Simulation summary

Ag2ZrTe3 in C2/m, No. 12
functional: r2SCAN+rVV10
bulk modulus: 41 GPa

BaReN3 in C2/c, No. 15
functional: r2SCAN, without spin-orbit coupling, over all directions
electron effective mass: 2.89 m_e

La4C5Cl2 in C2/m
functional: r2SCAN
root-mean-square Fermi velocity: 3.99 10⁵ m/s
plasma frequency along a: 2.57 eV
plasma frequency along b: 2.89 eV
plasma frequency along c: 2.61 eV

Tb2SeS in R-3m, No. 166
functional: r2SCAN
logarithmic mean energy of the phonons that couple in r2SCAN: 11.8 meV
London penetration depth without defects in r2SCAN: 57 nm
coherence length without defects in r2SCAN: 2392 nm
product of λ and the phonons' mean square energy in r2SCAN: 102 meV²

quartz (SiO2) in P3221, No. 154
functional: r2SCAN+rVV10
shear modulus: 45 GPa
Young's modulus: 100 GPa
experiment: shear modulus = 44.3 GPa (295 K, Voigt-Reuss-Hill average of measured elastic constants), Young's modulus = 76 GPa (quartz, single crystal, whisker, along whisker axis)

Hf4Fe2In5 in Pbam, No. 55
functional: r2SCAN
formation energy: -0.17 eV/atom

BaIn(0 1 0) surface in Cmcm, No. 63
functional: r2SCAN+rVV10
work function: 2.23 eV

MgTi2O4 in I41/a, No. 88
functional: r2SCAN+U
bulk modulus: 163 GPa

SrGa4 in I4/mmm, No. 139
functional: r2SCAN
formation energy: -0.48 eV/atom

Fe6Co(02-27) surface in R-3m, No. 166
functional: r2SCAN
work function: 3.73 eV

LiSrSb in Pnma, No. 62
functional: r2SCAN
formation energy: -1.14 eV/atom

h-Fe3O4 in Cmcm, No. 63
functional: HSE06, on the structure from r2SCAN+U, of the electrons alone, at long wavelengths
birefringence: 0.378
refractive index: 2.665
experiment: Fe3O4 (magnetite, Fd-3m): refractive index = 2.42 (visible)

AgAuO2 in C2/m, No. 12, temperature: 300
functional: Boltzmann equation in r2SCAN
mean lattice thermal conductivity in r2SCAN at 300 K: 10.07 W/(m K)
lattice thermal conductivity in its worst direction at 300 K by the Boltzmann equation in r2SCAN: 0.81 W/(m K)
ratio of the best direction's lattice thermal conductivity to the worst's at 300 K by the Boltzmann equation in r2SCAN: 28.69
mean width of the phonons, as a share of their frequency, at 300 K by the Boltzmann equation in r2SCAN: 2.86 %
share of the lattice thermal conductivity that is tunnelling between modes at 300 K by the Boltzmann equation in r2SCAN: 1.45 %

Al2TcCl6 in Fm-3m, No. 225
functional: r2SCAN
formation energy: -0.72 eV/atom

GaOF in Pmn21, No. 31
functional: r2SCAN
formation energy: -2.41 eV/atom

MgGaF5 in P1, No. 1
functional: r2SCAN0, of the electrons alone, at long wavelengths
birefringence: 0.008
refractive index: 1.392

Lu2Zr2O7 in C2/m, No. 12
functional: HSE06
computed least direct gap: 5.94 eV

NaSi2P3 in Cc, No. 9
functional: r2SCAN+rVV10
formation energy: -0.23 eV/atom

MAX-phase V2GeC
functional: r2SCAN
resistivity at 300 K: 29.0 μΩ cm
experiment: resistivity = 36 μΩ cm (300 K)

ScPdGe in P-62m, (10-11) surface
functional: r2SCAN
surface energy: 1.58 J/m2

Ba6ZrS8 in Fm-3m, No. 225
functional: r2SCAN
magnetic moment: 0.00 μB/atom

post-perovskite CaIrO3
functional: r2SCAN
formation energy: -1.90 eV/atom

Mg5O2(AsO4)2 in P-1, No. 2
functional: r2SCAN+U
density: 3.57 g/cm³
energy above competing phases: 91 meV/atom

HfTi5N5 in C2/m
functional: r2SCAN
bulk modulus: 248 GPa